Simulation summary

Formula & Space group & Case & observed & Method & Remark & Result \\
\hline
PoGa2Se4(100) surface & #87 & 11.3 Å film & - & DFT-LDA & - & valence band maximum below the vacuum level 5.37 eV \\
Rh4CoGa5(110) surface & #123 & 6.3 Å film & - & HSE & - & density of states within about 0.2 eV of the Fermi energy 0.280 states/eV per atom; spin polarisation in the vicinity of the Fermi level -1.71 % \\
Ca2PtAu(100) surface & #11 & 10.8 Å film & - & SCAN+rVV10 & - & vacuum work function 2.63 eV \\
Pb3Sn2Se5(100) surface & #71 & 8.5 Å film & - & HSE & - & electron affinity (EA) 3.38 eV \\
Bi6Se2S4Te3 & Cm & - & - & revTPSS & doubtful: it includes the strain energy of another functional's geometry & ΔH_mix relative to Bi2Se2Te (R-3m) and Bi2S2Te (R-3m) 0.437 meV per atom \\
WNi9Sn2 & P4/mmm & Cd substituting for Sn, 1 in 8 & - & DFT-LDA & doubtful: it includes the strain energy of another functional's geometry & substitution energy E_sub 0.40 eV \\
Sc4SbBi3(110) surface & #13 & 10.6 Å film & - & r²SCAN & - & vacuum work function 4.24 eV \\
PtNi3CuAl3 & P4mm & Ag substituting for Pt, 1 in 4 & - & r²SCAN & - & substitution energy E_sub 1.40 eV \\
chalcopyrite copper indium sulfide & - & - & formation enthalpy = -221.7 kJ/mol & GGA-PBEsol & - & E_form -0.52 eV atom⁻¹ \\
CaMg2Zn9(100) surface & #12 & 4.2 Å film & - & GGA-PBEsol & doubtful & density of states within about 0.2 eV of the Fermi energy 0.505 states/eV per atom \\
Cd5Zn3S3Se5 & #156 & - & - & r2SCAN-L & - & calculated largest energy gap near the Fermi level 0.840 eV; calculated energy gap between occupied and unoccupied states 0.840 eV \\
La3Pd2CuIn3 & #157 & neutral Pd-on-In antisite defect (Pd_In), 27-atom cell & - & r2SCAN+SOC & - & density of states within about 0.4 eV of the Fermi energy 0.578 states/eV per atom \\
CaAu4P2 & #136 & - & - & HSE & - & density of states within about 0.4 eV of the Fermi energy 0.147 states/eV per atom \\
Pt7Ag5(100) surface & #10 & 17.8 Å film & - & HSE & doubtful: it includes the strain energy of another functional's geometry & surface energy per unit area 1.55 J m⁻² \\
KLi2As & #166 & neutral Li vacancy (V_Li), 52-atom cell & - & DFT-LDA & - & calculated largest energy gap near the Fermi level 0.353 eV; calculated energy gap between occupied and unoccupied states 0.000 eV \\
Al2Si2O7 & - & (010) slab, about 12 Å thick (on the ordered crystal's own axes), with Sc for the outermost Al & - & HSE & - & valence band maximum below the vacuum level 6.65 eV \\